Calculated properties

Q: What does PBEsol give for AgBr (F-43m) (remark: without LO-TO splitting)?
A: The top optical phonon is 116 cm-1.
Experiment gives AgBr (Fm-3m) a highest zone-centre phonon of 79 cm⁻¹ (290 K, far-infrared reflection).

Q: What does PBEsol give for α-quartz silicon(IV) oxide (at 4 GPa) (remark: without LO-TO splitting)?
A: The top optical phonon is 1126 cm-1.
When SiO2 (P3221) at ambient pressure is measured, the highest zone-centre phonon is 1157 cm⁻¹ (1.5 K, infrared reflectivity fit).